Simulation summary

At the HSE level, BeZnHg3Te5 (space group P1) shows an energy of mixing from BeZn4Te5 and BeHg4Te5 in the I-4 structure of 2.613 meV/atom.
According to mBEEF, Sb substituting for Fe in L12 Pd3Fe (space group Pm-3m) (with 25% antimony) has a density of states within about 0.4 eV of the Fermi level of 0.725 states/eV per atom, a spin polarisation near the Fermi level of -43.00 %, a net spin moment of the cell of 13.49 μB and a largest spin moment on one atom of 3.550 μB.
At the PET-OMat-S (machine-learned potential) level, Ni2W (space group Immm) (remark: without LO-TO splitting) shows a highest zone-center phonon frequency of 256 cm-1.
According to r²SCAN, the (11-20) surface plane of Al6NiRh3 (space group P3m1) (d_slab = 6.2 Å) has a mean distance to the nearest neighbour of 2.469 Å, a distance between the film's outermost nuclei of 4.127 Å and a shortest distance between two atoms of 2.394 Å.
At the HSE level, a neutral Zr vacancy (site 3 of 3) in Zr3Ta5C8 (space group Cm) (48-atom cell, from the pure elements) (remark: doubtful: it includes the strain energy of another functional's geometry) shows a formation energy of 7.99 eV.
According to r²SCAN, the (11-20) surface plane of TaHfSi2C4 (space group P3m1) (d_slab = 8.1 Å) has a work function of 3.41 eV.
According to HSE, Cu2BaRb9Sb4 (space group Cm) (small pair separation) (remark: doubtful: the moment doesn't fit the electron count, so bands are partly filled on this k-mesh) has a calculated widest gap near the Fermi level of 1.258 eV, a calculated gap between filled and empty levels of 0.000 eV, a net spin moment of the cell of 1.5 μB and a largest spin moment on one atom of 0.267 μB.
According to rVV10, N substituting for S (next to 2 Mo and 1 Nb) in NbMo3S3Se5 (space group Cm) (1 in 6) (remark: doubtful: it relaxed to a cell whose proportions differ from the given one's by over 8%) has a density of states within about 0.4 eV of the Fermi level of 0.372 states/eV per atom.
At the MVS level, Cl substituting for S (site 3 of 3) in Mo3TaS6Se2 (space group P-6m2) (on 1 of 18 sublattice sites) shows a density of states within about 0.4 eV of the Fermi level of 0.331 states/eV per atom.
According to DD-r²SCANH, Y4Zn2Ge2AsN7 (space group P1) (middle pair) (remark: doubtful: the cells may differ in a second way, such as a distortion that only some of them made, so their differences needn't come from the stated change) has a calculated widest gap near the Fermi level of 2.301 eV and a calculated gap between filled and empty levels of 2.301 eV.
According to HSE, the (100) surface plane of Ga3P2As (space group C2/m) (d_slab = 11.8 Å) has an electron affinity of 3.77 eV.
According to HSE, a neutral Fe-on-Mg antisite in FeMg2O4 (space group Fddd) (periodic cell with 28 atoms) has a density of states within about 0.4 eV of the Fermi level of 0.087 states/eV per atom, a spin polarisation near the Fermi level of 99.90 %, a net spin moment of the cell of 22 μB and a largest spin moment on one atom of 3.916 μB.
According to HSE, a slab cut parallel to the (001) plane of Sn2CuSr (thickness ≈ 9 Å, Al substituted for the outermost Sn) has a density of states within about 0.2 eV of the Fermi level of 0.321 states/eV per atom.
At the r²SCAN level, Ga substituting for Si (next to 1 Si, 5 Ti and 3 Zr) in Ti3Zr2Si4 (space group P21/c) (on 1 of 16 sublattice sites) shows a density of states within about 0.4 eV of the Fermi level of 0.614 states/eV per atom.
At the GGA-PBEsol level, the (001) surface plane of Co4SrGe6 (space group I-42m) (d_slab = 8.5 Å) (remark: doubtful: the gap is so narrow that the bands may be crossed or inverted) shows a calculated band gap of 0.04 eV.
According to SevenNet-0 (machine-learned potential), C substituting for N (site 3 of 3) in ordered In0.8Al0.2N (space group I-4m2) (on 1 of 25 sublattice sites) has a substitution energy of 2.83 eV.
At the r²SCAN level, a neutral Hg-site vacancy (next to 1 Se and 3 Te) in Zn5Hg2Se2Te5 (space group P1) (periodic cell with 28 atoms) shows a mean outward shift of the defect site's first shell of neighbours of -0.309 Å and a largest shift of a host atom of 0.420 Å.
At the HSE level, N substituting for O (5-fold site) in CsIO3 (space group Pmn21) (on 1 of 18 sublattice sites) shows a calculated widest gap near the Fermi level of 2.439 eV, a calculated gap between filled and empty levels of 2.439 eV, a net spin moment of the cell of 1 μB and a largest spin moment on one atom of 0.690 μB. When undoped CsIO3 (R3m) is measured, the band gap is 4.2 eV (powder).
At the r²SCAN level, a neutral Zn-site vacancy (next to 8 La) in Zn3La2Ca (space group P4/mmm) (24-atom supercell, referenced to the pure elements) shows a formation energy of 1.00 eV.
According to HSE, the (010) surface plane of Mg2C3 (space group C2/m) (d_slab = 14.0 Å) has a surface energy of 0.73 J/m2.
At the r²SCAN level, Y substituting for Hf in HfO2 (space group Pca21) (25% Y) shows a calculated widest gap near the Fermi level of 4.624 eV and a calculated gap between filled and empty levels of 0.000 eV. In experiments on undoped HfO2 (phase not stated), the band gap is 5.6 eV.
According to TASK, the (100) surface plane of CuYO3 (space group Pnma) (d_slab = 12.4 Å) has an electron affinity of 5.25 eV.
According to WC, Ca3N2 (space group R-3c) has a calculated smallest direct gap of 1.000 eV. In the lab, Ca3N2 (α, anti-bixbyite, Ia-3) shows a band gap of 1.55 eV.
At the HSE level, Ca2Pd3AgAs4 (space group P-4m2) shows a density of states within about 0.4 eV of the Fermi level of 0.289 states/eV per atom.
At the r²SCAN+rVV10 level, a neutral Ba-site vacancy (10-fold site) in ZnBa2S3 (space group Pnma) (periodic cell with 48 atoms) (remark: doubtful: the moment doesn't fit the electron count, so bands are partly filled on this k-mesh) shows a net spin moment of the cell of 1.809 μB and a largest spin moment on one atom of 0.142 μB.
At the BEEF-vdW level, a neutral Ni-on-Zn antisite in Zn2Ni4La (space group I4/mmm) (periodic cell with 28 atoms) shows a density of states within about 0.4 eV of the Fermi level of 0.904 states/eV per atom.
At the r²SCAN+SOC level, the (010) surface plane of Mo5V6Ti (space group Cmmm) (d_slab = 6.5 Å) shows a work function of 4.80 eV.
At the HSE06+D3(BJ) level, Pt3Ti2Se10 (space group C2/m) shows a calculated band gap of 0.52 eV.
At the r²SCAN level, a neutral Co-on-B antisite (9-fold site) in Co4B3 (space group C2/c) (periodic cell with 42 atoms) shows a mean outward shift of the defect site's first shell of neighbours of 0.130 Å and a largest shift of a host atom of 0.454 Å.
According to r²SCAN, Co3PtNi2 (space group I41/amd) has a net magnetic moment of 1.27 μB/atom.
At the r²SCAN-L level, Pt5Cu4 (space group I4/mmm) shows a density of states within about 0.2 eV of the Fermi level of 0.882 states/eV per atom.
According to GGA-PBEsol, a neutral Sc-on-Al antisite (next to 3 Al, 12 Fe and 1 Sc) in ScFe8Al3 (space group P3m1) (36-atom cell, from the pure elements) has a formation energy of -0.42 eV.